DFT results

Calculations on C₂H₄N₂S₂ [P2₁/c, #14] (at 3 gigapascals) with r2SCAN+D3(BJ) yield an average volume per atom of 10.5 Å³ per atom.
With DFT-PBEsol, we obtain for the rubidium calcium tin telluride Rb₂CaSnTe₄ [I4̄2m, #121] a lowest optical-branch frequency at the BZ center (negative for an imaginary mode) of 44.73 cm-1.
Calculations on WMoSSe₃ [P2₁/m, #11] (at 1 gigapascals) with r2SCAN+D3(BJ) yield a directional harmonic mean hole mass ⟨1/mh*⟩⁻¹ of 0.812 m₀.
With rVV10, we obtain for TaSn2S2Se4 [Cm] an average volume per atom of 26.1 Å³ per atom.
Calculations on MoTa2Nb4 [C2/m] with DFT-PBEsol yield a DOS within ~0.2 eV of EF of 1.130 states/eV per atom.
With PBEsol+DMFT, we obtain for intermetallic Mn₂CoPt₂Pd₃ [Amm2, #38] (at 5 gigapascals) a maximum long-time d-shell magnetic moment in the paramagnetic phase of 3.819 Bohr magnetons and a largest instantaneous d-shell magnetic moment of 3.938 Bohr magnetons.
Calculations on the rhenium molybdenum oxide ReMo₃O₁₂ [Im3̄m, #229] with PBEsol+U (remark: without LO-TO splitting) yield a highest Γ-point phonon frequency of 959 cm-1.
Calculations on TaMo6Cr [C2/m] (C2/m order) with DFT-PBEsol yield an average volume per atom of 15.1 Å³ per atom.
Calculations on intermetallic NbAlMo₆ [P4/mmm, #123] with DFT-HSE06 yield a DOS within ~0.2 eV of EF of 0.628 states/eV per atom.
Calculations on AgAlO2 [P63/mmc] (+1.2% biaxial strain in the (11-20) plane) with PET-OMAD-S (machine-learned potential) yield an average volume per atom of 11.2 Å³ per atom. In the lab, unstrained AgAlO2 (P63/mmc) shows a volume of 11.09 Å³/atom (diffraction).
With DFT-r2SCAN, we obtain for intermetallic Sr₄Ni₃AuIn₄ [Pm, #6] an Au-site bond length averaged over the 9 nearest neighbours of 3.096 Å.
With r2SCAN+D3(BJ), we obtain for the scandium selenide ScSe₃ [Cmcm, #63] (uniaxial [010] strain of +1.2%) a DOS within ~0.2 eV of EF of 0.157 states/eV per atom, an E_strain of 0.462 meV per atom and a stress along the uniaxial loading direction (positive for tension) of 0.770 GPa.
Calculations on CaPb2Te3 [P-3m1] (on the lattice of SrPb2Te3) with DFT-HSE06 yield a calculated min. direct gap of 1.694 eV, a G_VRH of 22.34 GPa, an E_VRH of 54.82 GPa, a C11 of 61.15 GPa, a C12 of 15.87 GPa and a C13 of 23.13 GPa.
Calculations on InSeO₃H [P1̄, #2] with DFT-HSE06 yield a calculated energy gap of 3.63 eV.
Calculations on CO₂ [P4₂/mnm, #136] with r2SCAN+D3(BJ) yield a G_VRH of 4.66 GPa, an E_VRH of 11.97 GPa, a ΔE relative to Pnma of -3.49 meV per atom and an isotropic Poisson ratio (VRH) of 0.283. When CO2 (Pa-3) is measured, the Poisson's ratio is 0.26 (80 K). When CO2 (solid, Pa-3) is measured, the Young's modulus is 13.12 GPa (80 K).
Calculations on intermetallic Sr₈Ir₄CoPt₃ [R3m, #160] with DFT-HSE06 (remark: doubtful: it includes the strain energy of another functional's geometry) yield an enthalpy of formation of -0.43 eV/atom.